Computed values

crystal & symmetry & case & method & remark & theoretical band gap [eV] & experiment \\
\hline
zinc-blende CdTe & F-43m & +1.6% uniaxial strain along [001] & GW (G₀W₀@PBE) & - & 1.21 & unstrained CdTe (F-43m): band gap = 1.5 eV (bulk) \\
CuBiSCl2 & Cmcm & - & PBE+D3(BJ) & - & 0.67 & band gap = 1.25 eV (orthorhombic Cmcm, powder, UV-vis-NIR diffuse reflectance) \\
PbAs2S4 & Pnma & - & HSE06@PBE & - & 1.39 & - \\
TlGaSeTe & P-6m2 & uniaxial strain ε = -0.75% along [1-100] & PBE+D3(BJ) & - & 0.00 & - \\
CsRbHfF6 & P3m1 & - & HSE06@PBE & - & 9.63 & - \\
HfWO4 & P21 & +3% biaxial strain in the (001) plane & LDA & - & 0.00 & - \\
CdAs2 & I4122 & - & B3LYP & - & 1.20 & band gap = 1.0 eV (298 K) \\
BN & F-43m & at 1.5 GPa & GW (G₀W₀@PBE) & doubtful: the pseudopotential, basis or grid may have caused an error & 6.01 & BN (cubic, F-43m) at ambient pressure: band gap = 6.4 eV \\
CaTlScN2 & R3m & - & PBE & - & 1.85 & - \\
Pb3MgSnS5 & I4mm & +3% biaxial strain in (100), no Poisson relaxation & PBEsol & - & 0.42 & - \\
AlBN2 & P-4m2 & -3.6% biaxial strain in (001), no Poisson relaxation & GW (G₀W₀@PBEsol) & - & 4.82 & - \\
PrAu2Cd & Fm-3m & +2.25% (001) biaxial strain & PBEsol & not the ground state & 0.00 & - \\
GaN & - & - & LDA & - & 1.95 & band gap = 3.36 eV (hexagonal, 300 K) \\
InGa3Al2N6 & P-4m2 & -2.25% biaxial strain in (110), no Poisson relaxation & PBEsol & - & 1.57 & - \\
CdZnPb & P-6m2 & under an applied pressure of 8 GPa & PBE & - & 0.00 & - \\
Ga2AlN3 & Cm & uniaxial strain ε = +3% along [100] & MS2 & - & 2.52 & Ga2AlN3 (alloy, P63mc): band gap = 4.09 eV (film, photoluminescence peak) \\
cadmoselite (CdSe) & - & - & PBEsol+D3(BJ) & - & 0.60 & band gap = 1.7 eV (bulk) \\
rock-salt AgCl & - & - & GW (G₀W₀@PBE) & - & 2.26 & band gap = 3.2 eV (298 K) \\
BiSbSe3 & Cm & - & r²SCAN+D3(BJ) & - & 0.36 & - \\
Mg3Al2N4 & C2/c & - & r²SCAN & - & 3.47 & - \\
PbSe & Cmcm & - & LDA & - & 0.61 & PbSe (Fm-3m): band gap = 0.26 eV (295 K, optical absorption edge) \\
calcite-type InBO3 & - & - & HSE06 & - & 4.73 & band gap = 5.3 eV (calcite type, powder) \\
Ga2AlP2N & P3m1 & - & r²SCAN+D3(BJ) & - & 0.00 & - \\
Ti2Sn3S5Se5 & P3m1 & +1.5% (0001) biaxial strain & optB88-vdW & doubtful: the gap is so narrow that the bands may be crossed or inverted & 0.04 & - \\
RuNiSi2 & Pmn21 & - & HSEsol & - & 0.41 & - \\
CaCl2 & Fm-3m & - & HSE06@PBE & - & 6.41 & CaCl2 (Pnnm): band gap = 10.5 eV (single crystal, XPS and quantum yield) \\
Al2AsSb & P-4m2 & -2% biaxial strain in the (001) plane & BLYP & - & 0.85 & - \\
GeBi2Te4 & - & sheet & HSE06@PBE & - & 0.72 & - \\
LaYAl2O6 & I-42m & -1.5% (001) biaxial strain & rSCAN & - & 4.00 & - \\
B-phase VO2 & - & - & LDA & - & 0.00 & band gap = 0.6 eV (give or take 0.1, in a phase that strain holds, at an unstated temperature, by infrared spectroscopy and ellipsometry, on a twinned crystal) \\
cubic perovskite RbCdF3 & - & - & optB86b-vdW & - & 3.18 & - \\
W3MoSe6Te2 & P3m1 & - & PBE & - & 0.60 & - \\